Formula; Symmetry; measured; Method; Remark; Result
LaO6Tb3; R3, rhombohedral; -; r2SCAN; 4f moments left out; net magnetic moment 0.00 μB per atom
YAl3C3; P63/mmc; -; r2SCAN+rVV10; -; calculated least direct gap 1.21 eV
InLi3O3; P1, triclinic; InLi3O3 (P-3c1): volume 9.91 Å³/atom (diffraction); a learned potential, on a structure that the potential relaxed and DFT didn't; -; "volume by a learned potential, on a structure that it relaxed and DFT didn't 9.68 Å³ per atom; formation energy by a learned potential, on a structure that it relaxed and DFT didn't -2.048 eV per atom; energy above rivals by a learned potential, on a structure that it relaxed and DFT didn't 9 meV per atom"
Te15Br2Cl2; P1; -; HSE06; -; calculated band gap 0.87 eV
B2Cr3O6; P2/m, monoclinic; -; r2SCAN+U; -; volume 12.2 Å³ per atom
BaCl4Tl2; P4/mmm, tetragonal; -; r2SCAN+rVV10; -; volume 29.5 Å³ per atom
BaH8Ru; P4/nnc, tetragonal; -; r2SCAN; -; formation energy -0.33 eV per atom
Fe2NiB; Pnma; -; PBE; -; volume 9.7 Å³ per atom
rhombohedral titanium(III) fluoride; R-3c, rhombohedral; -; r2SCAN; -; "largest atomic moment 0.72 μB; magnetisation 0.21 T"
Pb2Rh; Fddd, orthorhombic; -; r2SCAN; -; "shear modulus 27 GPa; Young's modulus 73 GPa"
Hg7Al2Cl8; P-1; -; r2SCAN+D4; -; formation energy -1.04 eV per atom
Ba8Mn2O9; P-4m2; -; r2SCAN; -; "density 5.93 g/cm³; energy above competing phases 55 meV/atom; cohesive energy 5.03 eV/atom; states at Fermi level 0.11 per eV per atom"
vacancy-ordered double perovskite cesium hexabromopalladate; -; band gap 1.6 eV; HSE06; -; calculated band gap 1.44 eV
Cs3F9Mo2; R3m, rhombohedral; -; r2SCAN+U; -; calculated band gap 4.78 eV
As2HgNa4; R-3m, rhombohedral; -; evGW0; -; calculated band gap 1.86 eV
Fe(OH)2Cl·H2O; P1, triclinic; -; r2SCAN+rVV10; -; "density 2.73 g/cm³; energy above competing phases 44 meV/atom; cohesive energy 3.85 eV/atom"